Calculated properties

rMS-RPBEl run on Mg4PdAu2 intermetallic, (0001) thin film, about 15 Å thick (on the ordered crystal's own axes), with Cd for the outermost Mg finished: E_vac − E_F = 3.80 eV
DFT (LDA) run on (11-20)-oriented wurtzite aluminum monophosphide surface, 7.7 Å film finished: calculated E_gap = 1.89 eV; vs observed: bulk AlP (F-43m): band gap = 2.5 eV
rMS-RPBEl run on rocksalt cadmium(II) telluride [Fm-3m] finished: cell volume per atom = 28.2 A^3/atom; vs observed: CdTe (F-43m): volume = 34.01 Å³/atom (diffraction)
GFN1-xTB (tight binding) run on NbW2MoS8 (niobium tungsten molybdenum sulfide) [Pmm2] finished: electronic density of states near the Fermi level (within about 0.4 eV) = 0.395 states/eV per atom
DFT-r2SCAN run on HfZr2TiO8 (hafnium zirconium titanium oxide) [Imm2] finished: cell volume per atom = 12.1 A^3/atom
DFT-r2SCAN run on Ta3NbGa2 intermetallic [Amm2] finished: ρ = 12.59 g/cm3, average nearest-neighbor distance = 2.815 Å, lattice parameter a = 4.835 Å, b-axis length = 4.832 Å, c = 8.751 Å, average distance between Nb and its 10 nearest neighbours = 2.843 Å
DFT-r2SCAN run on In3Ga2As2Sb3 [R3m], (11-20) surface, 4.4 Å film finished: average nearest-neighbor distance = 2.569 Å, slab thickness d between the centres of the outermost atoms = 3.161 Å, smallest interatomic separation = 2.421 Å
DFT-HSE06 run on Y4ScSe7 (yttrium scandium selenide) [Cm] finished: electronic density of states near the Fermi level (within about 0.4 eV) = 0.143 states/eV per atom
DFT-r2SCAN run on Pd4Ag3Ga [I4/mmm], (100) surface, 4.2 Å film finished: E_vac − E_F = 4.64 eV
PET-OMat-S (machine-learned potential) run on HfWO4 [I41md] (remark: without LO-TO splitting) finished: highest phonon wavenumber at q = 0 (without LO–TO splitting) = 753 cm⁻¹
B3LYP run on In7N2P3As2 [Cm], Sn_As center (site 1 of 2), 25% Sn (remark: doubtful) finished: total spin magnetic moment of the cell = 0.498 μB, maximum site-projected spin moment = 0.066 μB
mBEEF run on NbW3Mo2C3 (niobium tungsten molybdenum carbide) [P3m1] finished: electronic density of states near the Fermi level (within about 0.4 eV) = 0.425 states/eV per atom
DFT-r2SCAN run on (10-10)-oriented HP-LaPdSn surface, 19.7 Å film finished: average nearest-neighbor distance = 2.932 Å, slab thickness d between the centres of the outermost atoms = 18.50 Å, smallest interatomic separation = 2.803 Å
rev-vdW-DF2 run on RbHg2InTe4 (rubidium mercury indium telluride) [I222], (0 1 0) facet, 4.4 Å film finished: VBM depth below vacuum = 5.26 eV
DFT-HSE06 run on Mg3TiRh4 [R-3m], (11-20) surface, 6.5 Å film finished: E_vac − E_F = 4.28 eV
rVV10 run on Sn2PtSe6 (tin platinum selenide) [C2/m], Cl_Se center (next to 1 Pt and 2 Sn), 1 in 18 finished: electronic density of states near the Fermi level (within about 0.4 eV) = 0.304 states/eV per atom